Within r2SCAN meta-GGA, Mg8Pt4Pd2ZnCu [P2/m] is found to have a volume per atom of 16 Å^3/atom.
Ti$_{3}$Al$_{2}$Cu [P$\bar{3}$m1] was studied in r2SCAN meta-GGA, where its volume per atom equals 15 Å^3/atom.
Within BEEF-vdW, Nb$_{8}$Co$_{4}$SnSb$_{3}$ [Cm] is found to have a computed band gap of 0.0 eV.
V2MoGe2 [P4/mbm] (+1% biaxial strain in the (110) plane) was studied in vdW-DF3-opt1, where its near-Fermi-level density of states (DOS, window half-width ≈ 0.2 eV) equals 0.923 states/eV per atom.
Cd2ZnSe2Te [I-4m2] was studied in r2SCAN meta-GGA, where its Hill shear modulus equals 17.20 GPa, its isotropic Young's modulus in the Voigt–Reuss–Hill (VRH) scheme equals 46.42 GPa, its C11 equals 80.90 GPa, its C12 equals 28.89 GPa and its C13 equals 44.28 GPa.
Zr$_{3}$NbTi$_{2}$Ge$_{4}$ [Amm2] was studied in WC, where its near-Fermi-level density of states (DOS, window half-width ≈ 0.2 eV) equals 0.860 states/eV per atom.
Ir$_{7}$RhNi$_{2}$ [P3m1] (+3% uniaxial deformation along [0001]) was studied in HSE06 hybrid DFT, where its volume per atom equals 14 Å^3/atom.
Within HSE06 hybrid DFT, ZrPdGa [P6$_{3}$/mmc] is found to have a volume per atom of 17 Å^3/atom.
HfPtSSe3 [Pm] was studied in HSE06+D3, where its computed band gap equals 1.0 eV.
Within PET-OMAD-S (machine-learned potential), NaHSe [P2$_{1}$/m] (applied [001]–[010] shear of +2.25%) is found to have a strain energy of 0.086 meV per atom and a shearing stress of 0.054 GPa.
cubic NiP$_{2}$ was studied in SCAN, where its volume per atom equals 13 Å^3/atom. In experiments on NiP2 (C2/c), the volume is 14.59 Å³/atom (diffraction).
C6H10O6 [C2] (at 6 GPa) was studied in HSE06+D3, where its maximum first-shell H–neighbour separation r$_{max}$ equals 1.096 Å and its volumetric strain equals -17.22 %.
ScBi$_{3}$V$_{2}$O$_{9}$ [C2/m] was studied in MACE-MPA-0 (machine-learned potential) (remark: without LO-TO splitting), where its highest optical phonon frequency at Γ equals 638 cm-1.
Within r2SCAN+D3(BJ), C$_{24}$H$_{15}$F$_{6}$O$_{8}$PSe$_{8}$ [P$\bar{1}$] is found to have a formation energy from the elements of -0.4 eV per atom.
Within HSE06 hybrid DFT, AgAlSiS$_{4}$ [C2] is found to have a computed min. direct gap of 3.266 eV.
Within r2SCAN meta-GGA, InS [Pnnm] (applied [010]–[001] shear of +4.5%) is found to have a directionally averaged hole effective mass (harmonic mean) of 0.552 m₀, a strain energy of 2.889 meV per atom and a shearing stress of 0.831 GPa.